According to r2SCAN meta-GGA, the (100) face of CGe9 (space group Imm2) (7.7 Å film) has an average distance from each atom to its closest neighbor of 2.249 Å, a slab thickness between the outermost nuclei of 6.931 Å and a closest atom–atom distance of 1.886 Å.
According to DFT (PBEsol), Ca4CuNi3Si8 (space group C2/m) has an average volume per atom of 17 A^3/atom.
According to HSE06 hybrid DFT, a neutral P interstitial (P_i) in PYb (space group Fm-3m) (32-atom cell) has an average DOS within approximately ±0.4 eV of the Fermi level of 0.962 states/eV per atom.
According to DFT-LDA, GeInN2Ti4 (space group P-6m2) has an average DOS within approximately ±0.2 eV of the Fermi level of 0.548 states/eV per atom.
According to r2SCAN meta-GGA, the (110) face of O4TiV (space group I4_1md) (11.4 Å film) has an average distance from each atom to its closest neighbor of 1.823 Å, a slab thickness between the outermost nuclei of 11.01 Å and a closest atom–atom distance of 1.724 Å.
At the PET-OMAD-S (machine-learned potential) level, OV8 (space group P4_2/mnm) shows a C44 of 44.84 GPa, a Poisson's ratio (Hill) of 0.365, a longitudinal acoustic velocity (polycrystalline average) of 6.506 km s⁻¹, a transverse sound velocity vt of the polycrystalline aggregate of 2.996 km s⁻¹ and a Debye temperature from elastic constants of 436.7 K.
At the r2SCAN meta-GGA level, the (10-10) face of Fe2Si (space group P-62m) (22.2 Å film) shows a workfunction of 4.7 eV.
At the HSE06 hybrid DFT level, the (110) face of MoNb8 (space group I4/mmm) (13.8 Å film) shows a workfunction of 4.7 eV.
At the DFT-LDA level, a sheet of Li2ReBr6 (space group P-31m) (2 layers) (remark: not the ground state) shows a VBM depth below vacuum of 6.2 eV.
According to DFT (PBEsol), OScY3 (space group Pm-3m) has an average DOS within approximately ±0.4 eV of the Fermi level of 1.123 states/eV per atom.
At the optB88-vdW level, a (0001)-oriented slab of In3Ir2 (about 11 Å thick) shows an average DOS within approximately ±0.2 eV of the Fermi level of 0.547 states/eV per atom.
At the HISS level, a neutral vacant Sc site (VSc) in GaInN3Sc (space group Cc) (36-atom cell) shows a theoretical energy of the lowest unoccupied state relative to the highest occupied state of 1.659 eV, a cell spin magnetic moment of 3 μ_B and a largest single-site spin moment (m_max) of 0.725 μ_B.
At the r2SCAN meta-GGA level, the (010) face of orthorhombic BCr2 (3.6 Å film) shows an average distance from each atom to its closest neighbor of 2.047 Å, a slab thickness between the outermost nuclei of 2.301 Å and a closest atom–atom distance of 1.896 Å.
According to HSE06 hybrid DFT, a neutral vacant S site (VS) (site 3 of 3) in P3S4Sc8 (space group C2/m) (30-atom cell, from the pure elements) (remark: doubtful: it includes the strain energy of another functional's geometry) has a formation enthalpy of 4.5 eV.
According to DFT (PBEsol), Al2BGaN4 (space group I-4) has a theoretical Eg of 3.0 eV.
At the r2SCAN+rVV10 level, Sn2Ta2Te12TiZr (space group P1) shows an average DOS within approximately ±0.4 eV of the Fermi level of 0.422 states/eV per atom.
At the DFT (PBEsol) level, a (001)-oriented slab of Co3Ru2 (about 13 Å thick ({110} on the underlying cubic axes)) shows a lattice parameter a of 2.587 Å, a b-axis length of 3.576 Å, an average distance from each atom to its closest neighbor of 2.420 Å and a height difference Δz between the highest and lowest atoms of 11.02 Å.
According to HSE06 hybrid DFT, an Ag-for-Ga substitution (AgGa) in zincblende GaSb (space group F-43m) (6.25% Ag) has a theoretical maximum gap around the Fermi energy of 0.488 eV and a theoretical energy of the lowest unoccupied state relative to the highest occupied state of 0.000 eV. When undoped GaSb (F-43m) is measured, the band gap is 0.67 eV.
According to GAM, neutral interstitial H (H_i) in AgBiSr2 (space group Fm-3m) (32-atom cell, from the pure elements) has a formation enthalpy of 0.7 eV.
According to r2SCAN+rVV10, the (101) face of B2BaCo2 (space group I4/mmm) (13.7 Å film) has a surface formation energy of 1.9 J/m^2.
According to DFT (PBEsol), Al3CuPt4 (space group Fmmm) (remark: doubtful: it relaxed to a cell whose proportions differ from the given one's by over 8%) has a C33 of 289.8 GPa, a C44 of 93.29 GPa, a Poisson's ratio (Hill) of 0.316, a longitudinal acoustic velocity (polycrystalline average) of 4.896 km s⁻¹, a transverse sound velocity vt of the polycrystalline aggregate of 2.539 km s⁻¹ and a Debye temperature from elastic constants of 351.7 K.
At the HSE06 hybrid DFT level, the (11-20) face of Al3CoNi2Ru2 (space group R3m) (8.2 Å film) shows an average DOS within approximately ±0.2 eV of the Fermi level of 0.248 states/eV per atom, a spin polarization around the Fermi energy of 38.95 % and a largest single-site spin moment (m_max) of 2.379 μ_B.
At the r2SCAN+rVV10 level, PtTi2 (space group I4/mmm) shows an average DOS within approximately ±0.4 eV of the Fermi level of 0.636 states/eV per atom.
At the HSE06 hybrid DFT level, Ge3Pu (space group Pm-3m) (remark: not the ground state) shows a theoretical Eg of 0.0 eV.